compound	space group	theory	remark	result	observed
TaLaON2	P2_1/c, #14	HSE06 hybrid DFT	-	theoretical direct gap Eg^dir 2.52 eV; theoretical fundamental gap including spin–orbit effects 2.24 eV; theoretical minimum vertical band gap in the presence of SOC 2.47 eV	TaLaON2 (alloy, Imma): band gap 2.0 eV (optical measurement); TaLaON2 (perovskite): optical gap 2.0 eV (powder, 298 K, diffuse reflectance onset)
GaTcLi2H6	Cm, #8	HSE06 hybrid DFT	-	theoretical direct gap Eg^dir 3.74 eV; theoretical fundamental gap including spin–orbit effects 3.07 eV	-
Rb2KGaSb2	Ibam	HSE06 hybrid DFT	-	theoretical direct gap Eg^dir 1.39 eV; theoretical fundamental gap including spin–orbit effects 1.21 eV; theoretical minimum vertical band gap in the presence of SOC 1.21 eV	-
Sn3B4O9	P2_1/c, #14	r2SCAN meta-GGA	-	theoretical direct gap Eg^dir 3.12 eV; theoretical fundamental gap including spin–orbit effects 3.11 eV	-
UCeNa2Se4	P2/m, #10	HSE06 hybrid DFT	-	theoretical direct gap Eg^dir 1.17 eV	-
PbWO6Se	P-1, #2	HSE06 hybrid DFT	-	theoretical direct gap Eg^dir 4.03 eV; theoretical fundamental gap including spin–orbit effects 3.72 eV; theoretical minimum vertical band gap in the presence of SOC 3.89 eV	-
Ag3PTe4	Pmn2_1, #31	HSE06 hybrid DFT	-	theoretical direct gap Eg^dir 0.64 eV; theoretical fundamental gap including spin–orbit effects 0.49 eV; theoretical minimum vertical band gap in the presence of SOC 0.49 eV	-
Bi2PrO4I	P4/mmm, #123	HSE06 hybrid DFT	4f levels left out	theoretical direct gap Eg^dir 2.46 eV	-
Rb3Ba2USe6	C2/m	HSE06 hybrid DFT	-	theoretical direct gap Eg^dir 2.24 eV	-
La2MnN3	Immm	HSE06 hybrid DFT	-	theoretical direct gap Eg^dir 0.94 eV	-
Na3CrH6	R-3	r2SCAN meta-GGA	-	theoretical direct gap Eg^dir 3.26 eV	-
Tl2BaMo2O8	R-3m	HSE06 hybrid DFT	-	theoretical direct gap Eg^dir 4.71 eV; theoretical fundamental gap including spin–orbit effects 4.57 eV; theoretical minimum vertical band gap in the presence of SOC 4.57 eV	-